Simulation summary

crystal	symmetry	case	method	remark	result	expt.
zinc-blende indium nitride	-	(3 3 1) slab	r2SCAN+rVV10	-	surface formation energy 2.03 J m-2	-
cubic BaSrPtTe	F-43m, no. 216	-	r2SCAN+rVV10	-	calculated VBM–CBM gap 1.24 eV	-
hexagonal GdPd2Al3	P6/mmm, no. 191	-	r2SCAN	-	E_form -0.88 eV/atom	-
Ba2Sc3Rh9	Immm	(001) surface	r2SCAN	-	work function φ 1.91 eV	-
cubic Co2HfGa	Fm-3m, no. 225	-	r2SCAN	-	highest magnetic moment on any atom 1.21 μ_B; saturation magnetization 0.00 T; absolute spin polarisation at the Fermi level 0.0 %; energy of the lowest non-ferromagnetic order relative to the ferromagnetic state -54 meV per magnetic atom	saturation moment per atom 0.15 μB
monoclinic BeInF5	C2/c, no. 15	-	r2SCAN+rVV10, averaged at 300 K	-	average effective mass of holes 7.30 m_e	-
rhombohedral RbDyO2	R-3m, no. 166	-	r2SCAN	-	density 6.81 g/cc; energy relative to competing phases -110 meV/atom	-
rhombohedral Ta2VB6	R-3m, no. 166	-	r2SCAN	-	cell volume per atom 8.8 Å^3/atom	-
AcCuSi	P63/mmc	(10-12) surface	r2SCAN	-	surface formation energy 0.99 J m-2	-
Si in the Ge(001) surface at a strain of −1.3% and Sb chemical potential Δμ = −0.04 eV	-	-	r2SCAN	-	γ 0.272 J m-2; clearing potential Δμ_clear -0.811 eV; distance to the nearest phase transition 0.77 eV; energy of the segregated relative to the unsegregated state 0.0432 eV	-
cubic Sr2Pd6B	Fm-3m, no. 225	-	PBEsol	-	E_form -0.56 eV/atom	-
H|Ge2Si1|H at −0.5% strain with 6×10¹² electrons per cm²	-	-	LDA (charged gate)	-	bandgap Stark shift 23 meV; gate voltage Vg 1.27 V; capacitance-equivalent thickness t_CET 1.89 nm	-
orthorhombic BaLuInTe4	Pmc21, no. 26	-	r2SCAN+rVV10	-	net magnetic moment μ 0.00 Bohr magnetons per atom	-
tetragonal BaIrSi	P4/nmm, no. 129	(0 0 1) slab	PBE	-	surface formation energy 0.20 J m-2	-
monoclinic NaBa2VO5	Cc, no. 9	-	r2SCAN	-	E_form -2.79 eV/atom	-
ScIr6P4	P-6	-	r2SCAN	-	E_form -0.67 eV/atom	-
double perovskite Cs2NaScBr6	-	-	HSE06	-	calculated VBM–CBM gap 4.54 eV	-
hexagonal HfAs	P-6m2, no. 187	-	r2SCAN+rVV10	-	highest magnetic moment on any atom 0.31 μ_B; saturation magnetization 0.22 T; absolute spin polarisation at the Fermi level 1 %; energy of the lowest non-ferromagnetic order relative to the ferromagnetic state 54 meV per magnetic atom	-
rhombohedral lithium indium oxide (LiInO2)	R-3m, no. 166	-	r2SCAN	-	density 5.86 g/cc; energy relative to competing phases 17 meV/atom; cohesive energy 4.33 eV/atom	-
cubic IrGa	P213, no. 198	-	r2SCAN	-	cell volume per atom 14.3 Å^3/atom	IrGa (Pm-3m): volume 13.55 Å³/atom (diffraction)
tetragonal Ba4BiAs	P4/nmm, no. 129	-	PBE	-	net magnetic moment μ 0.00 Bohr magnetons per atom	-
AcIr	Cmcm	-	PBE	-	density 13.08 g/cc; energy relative to competing phases 15 meV/atom; cohesive energy 6.06 eV/atom; DOS at EF 0.34 per eV per atom	-
Pd2CuAg5	I4mm	no spin	r2SCAN	-	density 10.64 g/cc; cohesive energy 3.35 eV/atom; DOS at EF 0.283 per eV per atom	-
hexagonal GdBC	P-6m2, no. 187	-	PBE	-	cell volume per atom 10.9 Å^3/atom	-
hexagonal molybdenum phosphide (MoP)	P-6m2, no. 187	(10-11) slab	PBE	-	surface formation energy 1.94 J m-2	-
beta-lithium orthovanadate	-	-	HSE06	-	calculated Eg (direct) 5.81 eV	optical gap 3.87 eV (single crystal, UV-visible transmission edge)
trigonal Ni2GaBi2	P-3m1, no. 164	-	r2SCAN	-	E_form -0.17 eV/atom	-
cubic Cs2NaErCl6	Fm-3m, no. 225	-	HSE06	4f levels left out	calculated VBM–CBM gap 6.71 eV	-
GaAs, doped with 10^19.3 cm⁻³ Be, grown at 480 °C with anion share 0.7	-	-	r2SCAN	-	log10 of the hole concentration in cm⁻³ 19.30; acceptor ionisation energy 0.0202 eV; dopant supersaturation -0.280 eV	-
trigonal PtPo2	P-3m1, no. 164	(0001) slab	r2SCAN+rVV10	-	surface formation energy 0.33 J m-2	-
rhombohedral boron monoselenide (BSe)	R-3m, no. 166	-	r2SCAN+D4	-	density 4.57 g/cc	-
Na3Tb3ThCl16	C2	-	r2SCAN	-	density 3.91 g/cc; energy relative to competing phases 31 meV/atom	-